Formula & Space group & System & Functional & Remark & Result & lab value \\
\hline
CsBe$_{4}$P$_{3}$ & P4/mmm, no. 123 & +2% uniaxial deformation along [100], cell otherwise fixed & HSE & - & theoretical smallest direct gap 1.433 eV & - \\
Fr2NaBiH2F4 & I4/mmm & - & GGA-PBEsol & - & volume 19.6 Å³/atom & - \\
Cu2HgTiSSe3 & Cm & +1.5% shear strain between [001] and [010] & HISS+SOC & - & theoretical smallest direct gap 1.715 eV; energy relative to the unstrained cell 0.330 meV/atom; shear stress 0.310 GPa & - \\
WTiSe3Te & P3m1 & - & OFR2 & - & density of states within about 0.4 eV of the Fermi level 0.396 states/eV per atom & - \\
wolframite-type magnesium molybdate & - & - & TM & doubtful & hole mass (harmonic mean over directions) 2.785 m_e & - \\
Sb2O3 & P21/c & -3.6% biaxial strain in the (010) plane & HSE06+D3(BJ) & doubtful: it relaxed to a cell whose proportions differ from the given one's by over 8% & theoretical band gap 3.23 eV & unstrained Sb2O3 (Fd-3m): optical gap = 4.0 eV (roughly, for indirect transitions, at an unstated temperature, by optical measurements) \\
ZrNbP$_{2}$ & R3m, no. 160 & - & HSE & - & theoretical band gap 0.00 eV & - \\
Sc$_{3}$InN$_{4}$ & I4/mmm, no. 139 & +2% uniaxial deformation along [001], cell otherwise fixed & PET-OMAD-S (machine-learned potential) & - & energy relative to the unstrained cell 4.539 meV/atom; uniaxial stress, positive in tension 6.123 GPa & - \\